{"formula": "ZnMn₂Sc₃", "sg": "P4/mmm", "xc": "MACE-MPA-0 (machine-learned potential)", "bulk modulus K [GPa]": 58}
{"formula": "SnLa₂MgO₆", "sg": "R3̄", "xc": "DFT (LDA)", "frequency of the lowest Γ-point optical mode (negative values denote imaginary frequencies) [1/cm]": -56.73, "⟨ε_∞⟩": 4.667, "zero-frequency electronic refractive index (directional average)": 2.160, "linear birefringence (e-ray index minus o-ray index)": -0.081}
{"formula": "RuLaSr", "sg": "Cmcm", "xc": "MACE-MPA-0 (machine-learned potential)", "E_f [eV per atom]": -0.04}
{"formula": "SnBaTe", "sg": "P6̄m2", "xc": "PET-OMat-S (machine-learned potential)", "bulk modulus K [GPa]": 28}
{"formula": "AlHfNb", "sg": "Imma", "xc": "hybrid DFT (HSE06)", "calculated energy band gap [eV]": 0.00}
{"formula": "CeCo2P2", "sg": "I4/mmm", "xc": "DFT (r2SCAN)", "remark": "doubtful", "N(E) within ~0.4 eV of E_F [states/eV per atom]": 0.864, "spin polarisation near the Fermi level [%]": -45.13, "maximum zone-centre phonon frequency ω_max of the modelled cell [1/cm]": 377.0, "highest spin magnetic moment among all atomic sites [μB]": 1.073}
{"formula": "CrB-type zirconium monosilicide", "case": "[010] axis strained uniaxially by -1.2%", "xc": "DFT (r2SCAN)", "mean atomic volume [Å^3/atom]": 17.5, "experimental value": "unstrained ZrSi (Cmcm): volume = 17.49 Å³/atom (diffraction)"}
{"formula": "Cu₄As", "sg": "I4/m", "xc": "PET-OMAD-S (machine-learned potential)", "stiffness matrix element C44 [GPa]": 38.28, "Hill-averaged Poisson ratio": 0.402, "longitudinal sound speed in the polycrystalline material [km/s]": 4.272, "transverse sound velocity v_t of the polycrystalline aggregate [km/s]": 1.730, "Debye temperature from elastic wave velocities [K]": 252.3}
{"formula": "Ti₄N", "sg": "Cmmm", "xc": "PBEsol+DMFT", "maximum long-time d-shell magnetic moment in the paramagnetic phase [μB]": 0.156, "largest unscreened (instantaneous) d-shell local moment [μB]": 1.631, "quasiparticle mass enhancement factor m*/m_b": 1.234}
{"formula": "TiHfSe₂Te₂", "sg": "P3̄m1", "xc": "BEEF-vdW", "mean atomic volume [Å^3/atom]": 27.3}
{"formula": "MnGa2S2O2", "sg": "C2", "xc": "DFT-PBEsol", "remark": "not the ground state; doubtful: two programs disagree under PBEsol", "highest spin magnetic moment among all atomic sites [μB]": 4.020}
{"formula": "RhIr₂V", "sg": "P4/mmm", "xc": "optB88-vdW", "stiffness matrix element C13 [GPa]": 207.5, "stiffness matrix element C33 [GPa]": 478.1, "stiffness matrix element C44 [GPa]": 235.9, "Hill-averaged Poisson ratio": 0.234, "longitudinal sound speed in the polycrystalline material [km/s]": 5.918, "transverse sound velocity v_t of the polycrystalline aggregate [km/s]": 3.489}